MnS (I-4m2, tetragonal), (001) in-plane biaxial strain of -1% by DFT-HSE06 → net magnetic moment μ 0.00 Bohr magnetons per atom
Si3Ge5 (Pmm2) by PET-OMat-S (machine-learned potential) → atomic volume 22.4 Å3/atom
L10 PtZn, 6 GPa by CHGNet 0.3.0 (machine-learned potential) (remark: doubtful: it relaxed to a cell whose proportions differ from the given one's by over 8%) → atomic volume 14.3 Å3/atom [lab value: PtZn (P4/mmm) at ambient pressure: volume = 14.40 Å³/atom (diffraction)]
O2Si (I41/amd, tetragonal) by SevenNet-0 (machine-learned potential) → ΔE relative to C2 226.6 meV atom⁻¹
AuBiS2 (P3m1), on the lattice of AuBiSe2 by RPBE → N(E) within ~0.2 eV of E_F 0.250 states/eV per atom, mean Fermi velocity ⟨v_F⟩ 3.693 10⁵ m/s
GeMg2O6Si (Cc, monoclinic) by HSEsol → calculated E_g^dir 5.511 eV
ClNZr (R-3m, rhombohedral), (0001) in-plane biaxial strain of -1.5% by DFT-r2SCAN → average electron effective mass 0.77 m_0
BiFeO6PbSr (F-43m, cubic), 4 GPa by DFT-r2SCAN → N(E) within ~0.2 eV of E_F 0.105 states/eV per atom, degree of spin polarisation around E_F 35.93 %, maximum local spin moment 2.835 μ_B
CK4PbTe (R3m, rhombohedral) by PET-OMat-S+D3(BJ) (machine-learned potential) (remark: without LO-TO splitting) → highest-frequency Γ mode without LO–TO splitting 625 cm⁻¹
HgMgSeTe (R3m, rhombohedral) by DFT-PBEsol → atomic volume 30.5 Å3/atom
BrRb (F-43m, cubic) by PBE0 → calculated band gap 5.90 eV [lab value: BrRb (rocksalt, Fm-3m): band gap = 7.4 eV]
spinel CoO4Rh2, (001) in-plane biaxial strain of +2% by DFT-r2SCAN (remark: doubtful) → hole effective mass (harmonic mean over directions) 1.262 m_0, energy relative to the unstrained structure 6.288 meV atom⁻¹